DFT results

formula, symmetry, method, remark, longitudinal wave velocity of the polycrystalline aggregate [km/s], polycrystalline transverse sound velocity [km/s], Debye temperature (elastic) [K], experimental value
AlNb2Mo2W, Cm, GGA-PBEsol, -, 5.569, 2.683, 356.7, -
NaLaAuBi, F-43m, PET-OMat-S (machine-learned potential), -, 2.761, 1.381, 151.5, -
TiN, No. 194, r²SCAN, -, 9.079, 4.796, 713.8, "TiN (B1, Fm-3m): Debye temperature = 636 K (calorimetric, computed per mole of metal atoms only, low-temperature specific heat); TiN (Fm-3m): longitudinal speed of sound = 9.4 km/s (Brillouin scattering), transverse speed of sound = 5.72 km/s (Brillouin scattering)"
GdSc₅TeO₁₂, No. 1, r²SCAN, -, 7.291, 3.918, 571.2, -
K₂TiRuO₆, No. 225, SevenNet-0 (machine-learned potential), -, 7.920, 4.269, 616.5, -
K₄SiGeAs₄, No. 23, rev-vdW-DF2, -, 3.451, 1.825, 194.3, -
SnPbCl₄, No. 2, GGA-PBEsol, -, 2.706, 1.374, 150.3, -
Ti₄RuPtSi₄, No. 12, HSE, -, 6.848, 3.808, 515.8, -
Ru4Al3Ge, Im-3m, LDA, -, 6.692, 3.653, 517.2, -
Nb₆IrPt, No. 200, GGA-PBEsol, -, 5.585, 2.913, 378.9, -
La3AlO, Pm-3m, PET-OMAD-S (machine-learned potential), -, 3.948, 1.991, 227.0, -
La₂AuCu, No. 225, MACE-MPA-0 (machine-learned potential), -, 3.008, 1.389, 157.3, -
Au₇Cu, No. 225, EAM (force field), -, 3.379, 1.333, 177.1, -
ZrV₅Ga₂N₂, No. 38, GGA-PBEsol, -, 6.560, 3.546, 509.4, -
Ni7Zn, Fm-3m, MACE-MPA-0 (machine-learned potential), -, 5.795, 3.037, 452.7, -
MgSc2Zn, Fm-3m, SevenNet-l3i5 (machine-learned potential), -, 4.643, 2.159, 263.0, -
Hf3TaNi2, Fmm2, GGA-PBEsol, -, 3.940, 1.676, 221.0, -
Hg₃PbSe₄, No. 215, GGA-PBEsol, -, 2.682, 0.896, 96.30, -
Ba₃La, No. 225, PET-OMat-S (machine-learned potential), -, 2.311, 1.216, 106.4, -
Cs₂InGaSe₄, No. 5, GGA-PBEsol, -, 2.136, 1.159, 117.8, -
La₂Ag₃Ga, No. 8, GGA-PBEsol, -, 3.467, 1.599, 188.8, -
Na₃Ag₂AuC₆, No. 12, GGA-PBEsol, -, 4.177, 2.280, 288.6, -
CrAu3, Pm-3m, GGA-PBEsol, not the ground state, 3.521, 1.411, 186.7, -
Ba₂GaTaO₆, No. 225, PET-MAD-S 1.6 (machine-learned potential), -, 6.117, 3.519, 493.3, -
Cd₂Mg₂STeSe₂, No. 38, GGA-PBEsol, -, 3.893, 1.831, 202.7, -
GaIn₂B₂As₅, No. 8, MACE-MPA-0 (machine-learned potential), -, 4.366, 2.260, 271.1, -
Y₃SeS₂F₃, No. 155, GGA-PBEsol, -, 5.823, 3.131, 405.9, -
Rh, R-3m, GGA-PBEsol, -, 6.170, 3.318, 462.9, "Rh (Fm-3m): longitudinal speed of sound = 6.194 km/s (298 K), transverse speed of sound = 3.64 km/s (polycrystal), Debye temperature = 478 K (calorimetric, low-temperature limit)"
Cs₂KRhCl₆, No. 225, PET-MAD-S 1.6 (machine-learned potential), -, 3.311, 1.901, 202.2, -
Ag2Au2Sn, Cm, GGA-PBEsol, -, 3.363, 1.347, 173.5, -
Pb3P4, P-43m, r²SCAN, -, 3.125, 1.793, 196.1, -
Sc6In2CN, Fm-3m, LDA, -, 6.930, 4.291, 545.4, -